r²SCAN gives Sr2PbTiO6 in Amm2, no. 38 (remark: doubtful) a harmonic average of the effective mass of holes over crystal directions of 1.196 m_0.

HSE06@PBE gives WMoS3Se in P3m1, no. 156 ((0001) biaxial strain, ε∥ = -2.25%, ε⊥ = 0) a calculated smallest valence-to-conduction band gap at the same k-point of 2.172 eV.

MACE-MPA-0+D3(BJ) (machine-learned potential) gives ZrSn3S8 in C2/m, no. 12 a shear modulus (VRH average) of 25.91 GPa, an E_Hill of 65.55 GPa and a Poisson's ratio νH in the Hill approximation of 0.265.

SevenNet-0 (machine-learned potential) gives ordered Sn0.4Si0.6 in Cm, no. 8 (+2% (001) biaxial strain) a strain energy of 4.436 meV/atom and an average in-plane stress (tensile positive) of 1.363 GPa.

GGA-PBEsol gives ZnGeSi2P4 in I-4, no. 82 an average DOS within approximately ±0.2 eV of the Fermi level of 0.253 states/eV per atom.

TPSS gives SiSn in P63mc (+1% biaxial strain in the (0001) plane) (remark: without LO-TO splitting) a maximum zone-center phonon frequency (no LO-TO splitting) of 336 1/cm.

rev-vdW-DF2 gives a 2D sheet of GST124 (GeSb2Te4) (remark: doubtful) an electron affinity of 4.39 eV.

GGA-PBEsol gives a sheet of VS2 (on the lattice of TaS2) a minimum optical phonon frequency ω_min at the Γ point (imaginary modes negative) of 87.22 1/cm.

GGA-PBE gives ScZn5 in P6/mmm, no. 191 (in the ScNi5 lattice) a mean NN distance of 2.447 Å and a d_avg (Zn site to first-shell neighbours) of 2.398 Å.

GGA-PBE predicts that CoPdSi in F-43m, no. 216 has a mass per unit volume of 7.707 g/cm^3, a mean NN distance of 2.383 Å, a unit-cell edge length a of 5.504 Å and an average of the 4 shortest interatomic distances from the Co site of 2.383 Å.

In experiments on KNiF3 (Pm-3m), the ordered moment is 2.2 μB (cubic, for Ni, 4.2 K). GGA-PBEsol gives perovskite potassium nickel trifluoride (remark: not the ground state) a largest on-site spin moment of 1.725 μ_B.

GFN1-xTB (tight binding) gives ordered Sn0.125Si0.875 in R3m, no. 160 (-2% (0001) biaxial strain) a strain energy of 9.112 meV/atom and an average in-plane stress (tensile positive) of -3.142 GPa.

GGA-PBEsol gives cubic RbPbBr3 in Pm-3m (on the lattice of CsPbBr3) a Poisson's ratio νH in the Hill approximation of 0.331.

GGA-PBEsol gives FeCo3Ni3Ge in P4mm, no. 99 a unit-cell edge length a of 3.515 Å, a lattice parameter c of 6.952 Å, a mass per unit volume of 9.305 g/cm^3 and a mean NN distance of 2.449 Å.

GGA-PBE predicts that MgCd3Zn2S6 in P3m1, no. 156 has a heat of formation of -0.82 eV per atom.

GFN1-xTB (tight binding) gives Bi2Te3 in R-3m (+1.6% biaxial strain in the (0001) plane) a strain energy of 2.054 meV/atom and an average in-plane stress (tensile positive) of 0.652 GPa.

MACE-MPA-0 (machine-learned potential) gives Al4AsPS3 in P-6m2, no. 187 a cell volume per atom of 19.6 Å³ per atom.

Experiment gives unstrained GaPO4 (P3121) a band gap of 7.1 eV. LDA gives α-cristobalite gallium phosphate (ε = +1.6% along [010], all other strain components zero) a calculated band gap of 4.33 eV.

r²SCAN predicts that Mn3PtN in P-4m2 has a net spin moment of 0.00 μB/atom.

GFN1-xTB (tight binding) predicts that Ge9Si in R3m (+3% biaxial strain in the (10-10) plane) has a strain energy of 16.29 meV/atom and an average in-plane stress (tensile positive) of 3.410 GPa.

In the lab, unstrained CaTiO3 (orthorhombic perovskite, Pnma) shows a smallest direct gap of 3.5 eV (Gamma-Gamma, approximate). GGA-PBE gives calcium titanate (CaTiO3) in P4mm, no. 99 (in the PbTiO3 lattice) a calculated smallest valence-to-conduction band gap at the same k-point of 2.891 eV.

PBE+U gives LiHgVF6 in P-31c, no. 163 a calculated Eg sampled on the k-grid (possibly larger than the full-zone gap, set to 0 when less than 0.1 eV) of 1.46 eV.

PET-OMat-S (machine-learned potential) gives B2 MnHg (remark: not the ground state) a shear modulus (VRH average) of 19.80 GPa, an E_Hill of 54.90 GPa, a single-crystal elastic constant C11 of 87.65 GPa, a single-crystal elastic constant C12 of 77.16 GPa, a single-crystal elastic constant C44 of 43.96 GPa and a Poisson's ratio νH in the Hill approximation of 0.387.

GGA-PBE gives RhCu5Al2 in R-3m, no. 166 an average DOS within approximately ±0.2 eV of the Fermi level of 0.312 states/eV per atom.